Simulation summary

r²SCAN+rVV10 run on Nb₅Co intermetallic in P4/mmm, tetragonal finished: atomic volume = 17 Å³/atom
r²SCAN+SOC run on α-NbPd₃ finished: atomic volume = 15 Å³/atom [measured: volume 14.90 Å³/atom (diffraction)]